First-principles data

compound	space group	case	theory	remark	result	expt.
SnWS$_3$Se	P3m1	-	rev-vdW-DF2	-	volume 21.2 Å³ per atom	-
SnC	I-4m2	-	PBE	-	calculated band gap 0.00 eV	-
hafnium titanate (HfTiO$_4$)	P-4m2	-	GW (G0W0 from PBE)	-	calculated smallest direct gap 3.995 eV	-
B$_5$AlN$_3$Sb$_3$	Pm	-	PET-OMAD-S (machine-learned potential)	-	bulk modulus 76 GPa	-
NbWMo$_2$	Fm-3m	-	PET-MAD-S 1.6 (machine-learned potential)	-	volume 16.3 Å³ per atom	-
HfGeTi$_2$O$_8$	Pmm2	-	r2SCAN+rVV10	-	lattice constant a 3.096 Å; lattice constant b 3.683 Å; lattice constant c 11.43 Å; density 6.049 g/cm³; mean distance to the nearest neighbour 1.887 Å	-
YNbN$_2$S	P-6m2	+0.5% uniaxial strain along [0001]	PBEsol	-	mean transverse strain -0.126 %	-
SiSn	Pm-3m	-	LAK	doubtful: it includes the strain energy of another functional's geometry	energy of formation 0.93 eV per atom	-
Sr2CoB2O6	P21/c	-	PBE+U	-	volume 13.0 Å³ per atom	-
MgZnSn$_4$O$_{10}$	Amm2	-	PBEsol	-	volume 13.1 Å³ per atom	-
2H-tungsten diselenide	P6$_3$/mmc	+0.75% biaxial strain in the (0001) plane	r2SCAN	-	calculated smallest direct gap 1.548 eV	unstrained WSe2 (2H, P63/mmc): smallest direct gap 1.71 eV (77 K, A exciton transition energy, exciton binding not added)
Sn$_2$BiTaO$_6$	Pmm2	on the lattice of Pb2BiTaO6	mBJ	-	calculated smallest direct gap 2.738 eV	-
Mg$_2$SnSiO$_6$	R3	-	RPBE	doubtful: it includes the strain energy of another functional's geometry	energy of formation -2.14 eV per atom	-
In3GaAl2Sb6	P-4m2	-2% biaxial strain in the (001) plane	MACE-MPA-0 (machine-learned potential)	-	lowest optical phonon at the zone centre (negative if imaginary) 33.44 cm⁻¹	-
Ga$_2$PAs	P3m1	-	PBEsol	-	lowest optical phonon at the zone centre (negative if imaginary) 61.80 cm⁻¹	-
ZrPtSe$_4$	P-3m1	-	PBE+D3(BJ)	-	energy of formation -0.86 eV per atom	-
SnGeSb4S8	-	sheet	PBEsol	doubtful	electron affinity 6.20 eV	-
phosphorus (P)	Cmce	+1% biaxial strain in the (010) plane	PBE+D3(BJ)	-	lowest optical phonon at the zone centre (negative if imaginary) 93.05 cm⁻¹	-
Al$_3$PAs$_2$	P3m1	-	B3LYP	-	calculated band gap 2.77 eV	-
SrSnTi2O6	P4/mmm	-	PBE	-	energy of formation -2.68 eV per atom	-
GeSb$_2$Se$_4$	-	two-dimensional crystal	PBE	doubtful	ionization potential 5.70 eV	-
Sr2BN2Br	R-3m	-2% biaxial strain in the (0001) plane	PET-OMat-S (machine-learned potential)	-	energy relative to the unstrained cell 5.266 meV/atom; mean in-plane stress, positive in tension -1.924 GPa	-
lutetium oxyiodide (LuOI)	P4/nmm	+1% biaxial strain in the (001) plane	PBE+D3(BJ)	-	volume 22.8 Å³ per atom	unstrained LuOI (P4/nmm): volume 22.80 Å³/atom (293 K, diffraction)
CaC2-type LuC2	I4/mmm	-	LDA	-	density of states within about 0.2 eV of the Fermi level 0.227 states/eV per atom; mean Fermi velocity 10.24 10⁵ m/s	-